Calculated properties

Q: What does PBE+D3(BJ) give for WSeTe in P-6m2?
A: The volume per atom is 22.0 Å^3/atom.

Task: estimate the rev-vdW-DF2 result for ordered WSe0.5Te1.5 in P3m1.
Answer: volume per atom 25.0 Å^3/atom

Q: What does PBE give for hexagonal close-packed Nb?
A: The volume per atom is 18.6 Å^3/atom.
In experiments on Nb (Im-3m), the volume is 18.07 Å³/atom (diffraction).

Q: What does PBE+D3(BJ) give for SnGeGaSb3Te8 in Pm?
A: The volume per atom is 28.9 Å^3/atom.

Task: estimate the SevenNet-0 (machine-learned potential) result for TiNb5N6 (titanium niobium nitride) in Cmmm.
Answer: volume per atom 11.0 Å^3/atom

Q: What does PBEsol give for NiAs-type TiSb in P63/mmc?
A: The volume per atom is 21.3 Å^3/atom.
Measurements on it find a volume of 22.91 Å³/atom (diffraction).

Task: estimate the PBE+D3(BJ) result for rock-salt InAs in Fm-3m.
Answer: volume per atom 22.9 Å^3/atom
When InAs (F-43m) is measured, the volume is 27.79 Å³/atom (diffraction).

Task: estimate the PBEsol result for Be4CdSSe4 in Imm2.
Answer: volume per atom 18.2 Å^3/atom

Task: estimate the PBE result for monoclinic HfO2.
Answer: volume per atom 11.7 Å^3/atom
Measurements on it find a volume of 11.53 Å³/atom (diffraction).

Task: estimate the PET-MAD-S 1.6 (machine-learned potential) result for LiScF4 (lithium scandium fluoride) in R-3m.
Answer: volume per atom 11.0 Å^3/atom

Q: What does PET-MAD-S 1.6 (machine-learned potential) give for YSc4N5 (yttrium scandium nitride) in R-3m?
A: The volume per atom is 11.9 Å^3/atom.

Task: estimate the PBEsol result for Sn2Si3CGe4 in R3m (+1.5% biaxial strain in the (0001) plane).
Answer: volume per atom 22.2 Å^3/atom